* Hf2Nb2C3 (R-3m): r²SCAN mean atomic volume 13.2 A^3/atom
* LuAl3C3 (P6_3/mmc, #194): HSE06 mean atomic volume 12.1 A^3/atom
* CuInSiSe4 (I-4): r²SCAN mean atomic volume 25.2 A^3/atom
* Al5P3Se3 (Cm, #8): HSE06 mean atomic volume 22.4 A^3/atom
* Ti5Sn3 (P6_3/mcm, #193): r²SCAN+rVV10 mean atomic volume 18.8 A^3/atom; vs experimental value: volume 19.13 Å³/atom (diffraction)
* Ba2ThTiO6 (P4/mmm): r²SCAN mean atomic volume 15.8 A^3/atom
* Nd3AlGe3 (Imm2, #44): r²SCAN mean atomic volume 24.2 A^3/atom
* Y6CN2 (C2/m, #12): r²SCAN mean atomic volume 21.9 A^3/atom
* MgMn6Ge6 (Cmmm, #65): r²SCAN mean atomic volume 15.1 A^3/atom
* YMo16O44 (P1): r²SCAN+U mean atomic volume 15.6 A^3/atom
* Sr2Ni10H (Cmmm, #65): r²SCAN mean atomic volume 13.3 A^3/atom
* gamma-diindium triselenide: r²SCAN+rVV10 mean atomic volume 28.9 A^3/atom; vs experimental value: volume 28.22 Å³/atom (diffraction)
* Pr3SbTe2 (Immm): r²SCAN+rVV10 mean atomic volume 32.8 A^3/atom
* C3A (R3c, #161): r²SCAN mean atomic volume 13.5 A^3/atom; vs experimental value: Ca3Al2O6 (Pm-3m): volume 13.43 Å³/atom (diffraction)
* RbGaI3 (P2_1/c, #14): r²SCAN mean atomic volume 45.1 A^3/atom
* Li3V4O12 (P1, #1): r²SCAN mean atomic volume 10.2 A^3/atom
* simple cubic arsenic: r²SCAN+rVV10 mean atomic volume 19.6 A^3/atom; vs experimental value: As (R-3m): volume 21.52 Å³/atom (299 K, diffraction)
* Ca3FeRhO6 (R-3c, #167): r²SCAN mean atomic volume 11.8 A^3/atom; vs experimental value: volume 11.94 Å³/atom (diffraction)
* Ba2GeP2 (P2_1/c, #14): HSEsol mean atomic volume 28.7 A^3/atom
* YMoN3 (C2/c, #15): r²SCAN mean atomic volume 14.9 A^3/atom
* Y4CBi2 (I4/mmm, #139): r²SCAN+rVV10 mean atomic volume 26.4 A^3/atom
* Sc2HfSe4 (C2/m, #12): r²SCAN mean atomic volume 22.4 A^3/atom
* ScFe3Si2 (Pmmn, #59): r²SCAN mean atomic volume 13.5 A^3/atom
* KDyS2 (R-3m, #166): r²SCAN mean atomic volume 25.8 A^3/atom; vs experimental value: volume 25.68 Å³/atom (294 K, diffraction)